Computed values

formula	symmetry	case	functional	remark	result	measured
B2 TiZn	-	-	GGA-PBEsol	-	bulk modulus B 127 GPa	-
Al2AsP	#160	-	GGA-PBEsol	without LO-TO splitting	ω_max(Γ) 439 cm^-1	-
KLaSn2O6	#123	-	revPBE	-	calculated band-gap energy 0.53 eV	-
AlGaN2	P3m1	-	GGA-PBE	-	calculated band-gap energy 2.70 eV	-
ZnC2Se2	Pc	-2.4% biaxial strain in the (010) plane	GGA-PBEsol	doubtful: the gap is so narrow that the bands may be crossed or inverted	calculated band-gap energy 0.06 eV	-
BiPd	P63/mmc	-	GGA-PBE	-	ab-plane ρ × λ 9.970 10⁻¹⁶ Ω m²; ρ_0λ along c 11.50 10⁻¹⁶ Ω m²	-
SnPb2Ge3	#119	-	r²SCAN	doubtful: it includes the strain energy of another functional's geometry	ΔH_f 0.19 eV/atom	-
PdNi3Ge4	#6	-	PET-OMat-S (machine-learned potential)	-	lowest optical phonon frequency at Γ (imaginary shown as negative) 92.75 cm^-1	-
Ir3NiGeSi3	#6	-	SevenNet-l3i5 (machine-learned potential)	-	lowest optical phonon frequency at Γ (imaginary shown as negative) 71.09 cm^-1	-
ZnSc2SiO6	#87	at 2 GPa	LDA	-	CBM effective mass 1.31 m0	-
NdAuPb	#164	-	GGA-PBEsol	-	mass per unit volume 11.34 g cm⁻³; ⟨d_NN⟩ 2.997 Å; unit-cell parameter a 4.781 Å; length of lattice vector c 8.115 Å; d_min(Au–any atom) 2.764 Å	-
Co2Pd	#71	+1.5% biaxial strain parallel to (001)	GGA-PBE	-	electronic density of states near the Fermi level (within about 0.2 eV) 1.145 states/eV per atom; ⟨v_F⟩ 2.846 10⁵ m/s; degree of spin polarisation around E_F -76.57 %; highest spin moment of any atom 1.787 μ_B	-
IrPt7Si8	Pm	-	GGA-PBE	-	cell volume per atom 15.2 Å3/atom	-
Cs2Se	#194	at 0.5 GPa	GW (G₀W₀@PBEsol)	-	calculated lowest direct bandgap 3.296 eV	-
B2 RuAl	-	-	BLYP	-	cell volume per atom 14.1 Å3/atom	volume = 13.39 Å³/atom (diffraction)
FeAuB8	C2/m	-	PET-OMat-S (machine-learned potential)	without LO-TO splitting	ω_max(Γ) 1077 cm^-1	-
KBiHf2O6	#38	at 15 GPa	rSCAN	doubtful	CBM effective mass 1.01 m0	-
MgZn5S6	#146	-	GGA-PBEsol	-	CBM effective mass 0.18 m0	-
HfZrO4	#7	-	optB88-vdW	doubtful	directionally averaged hole effective mass (harmonic mean) 2.350 m0	-
HgCdSe2	#186	keeping the HgZnSe2 lattice	HSE	-	calculated lowest direct bandgap 0.814 eV	-
LiBaBi	#189	+2% uniaxial deformation along [0001], cell otherwise fixed	PBE+D3(BJ)	-	strain energy per atom 2.319 meV atom⁻¹; uniaxial stress (tension positive) 1.198 GPa	-
LuTaO4	#44	-	GGA-PBEsol	-	ΔH_f -3.19 eV/atom	-
PbGe3S2Se2	#44	-	LDA	doubtful: it includes the strain energy of another functional's geometry	ΔH_f -0.30 eV/atom	-
Al2AsN	#8	-0.5% biaxial strain parallel to (010)	GGA-PBEsol	-	electronic density of states near the Fermi level (within about 0.2 eV) 0.024 states/eV per atom; strain energy per atom 0.377 meV atom⁻¹; average in-plane normal stress (+ tensile, − compressive) -0.805 GPa	-